DFT results

Crystal & Space group & Case & Functional & Remark & Result & measured \\
\hline
rutile-type SiO$_2$ & - & - & PBEsol+D3 & - & calculated band gap 5.0 eV & optical gap 8.75 eV (single crystal, 290 K, optical absorption threshold) \\
SnGeO$_4$ & P321 & - & PBE0@PBE & - & calculated band gap 4.8 eV & - \\
MoP$_2$ & C2/m & - & DFT (r2SCAN) & - & density of states within about 0.2 eV of the Fermi level 0.222 states/eV per atom & - \\
Ni$_2$GaAs & Pmn2$_1$ & - & DFT-PBE & - & volume 14 Å³/atom & - \\
SrZrPd$_4$Ga$_4$ & P4mm & - & PET-OMat-S (machine-learned potential) & - & volume 19 Å³/atom & - \\
Mo$_4$S$_7$Se & Pm & -1.5% biaxial strain parallel to (001) & HSE06@PBE & - & calculated smallest direct gap 1.691 eV & - \\
HgZn$_2$SeTe$_2$ & P3m1 & -2.4% biaxial strain parallel to (0001) & Stillinger-Weber (force field) & - & energy relative to the unstrained cell 9.483 meV/atom; mean in-plane stress, positive in tension -2.466 GPa & - \\
MnTe & Cmcm & +4.5% biaxial strain in the (001) plane & DFT (r2SCAN) & doubtful: it relaxed to a cell whose proportions differ from the given one's by over 8% & calculated band gap 0.6 eV & unstrained MnTe (P63/mmc): band gap 1.3 eV (approximate) \\
Ag$_2$CO$_3$ & C2/m & at 2.5 GPa & DFT-PBE & - & mean electron effective mass 0.53 m_e & - \\
MnNi$_2$Cu & Cmmm & uniaxial [100] strain of -0.5% & PET-OMat-S (machine-learned potential) & doubtful: it relaxed to a cell whose proportions differ from the given one's by over 8% & energy relative to the unstrained cell 0.168 meV/atom; uniaxial stress, positive in tension -0.883 GPa & - \\
Ga$_5$AlAs$_6$ & P3m1 & - & DFT-PBE & - & calculated band gap 0.6 eV & - \\
GeSiC & P3m1 & - & DFT-PBEsol & - & formation energy 1.2 eV/atom & - \\
Mg2Cd3Te5 & Imm2 & - & DFT-PBE & doubtful: the cell isn't fully relaxed & volume 36 Å³/atom & - \\
NaLaZr$_2$O$_6$ & Pmma & - & DFT (r2SCAN) & doubtful & mean electron effective mass 0.78 m_e & - \\
Mo$_3$Al$_5$ & P4/mmm & - & LAK & - & formation energy -0.2 eV/atom & - \\
GeC & Cm & - & DFT-PBE & doubtful & density of states within about 0.2 eV of the Fermi level 0.230 states/eV per atom & - \\